Calculated properties

formula  symmetry  case  theory  result  measured
ordered CdSe₀.₂Te₀.₈  R3m  (0001) in-plane biaxial strain of -1%  r²SCAN0  calculated band gap Eg 2.11 eV  unstrained CdSe0.2Te0.8 (alloy, F-43m): band gap 1.43 eV (photoluminescence)
AsN₆PZn₄  Cm  +2% (010) biaxial strain, out-of-plane dimension fixed  PBEsol+D3(BJ)  strain energy per atom 11.08 meV/atom; average in-plane normal stress (+ tensile, − compressive) 7.927 GPa  -